PET-OMat-S (machine-learned potential) run on cubic Cu (Fm-3m), +3% uniaxial strain along [111] finished: mean atomic volume = 12.0 Å³ per atom [experiment: unstrained Cu (Fm-3m): volume = 11.49 Å³/atom (180 K, diffraction)]
GGA-PBEsol run on hexagonal YGa2 (P6/mmm) finished: DOS within ~0.2 eV of E_F = 0.415 states/eV per atom, Fermi velocity averaged over the Fermi surface = 6.362 10⁵ m/s, G_Hill = 58.95 GPa, E_Hill = 142.4 GPa, second-order elastic constant C11 = 190.3 GPa, second-order elastic constant C12 = 55.14 GPa
GGA-PBEsol run on nickeline (NiAs) (P63/mmc), +2% biaxial strain in the (11-20) plane, other dimensions held finished: calculated band gap E_g = 0.00 eV [experiment: unstrained NiAs (niccolite, P63/mmc): band gap = 0 eV (metallic, no gap)]
GGA-PBE run on ZnO (F-43m), +2% biaxial strain in the (001) plane finished: harmonic average of the effective mass of holes over crystal directions = 0.336 m_e [experiment: unstrained ZnO (wurtzite, P63mc): hole mass = 0.58 m_e]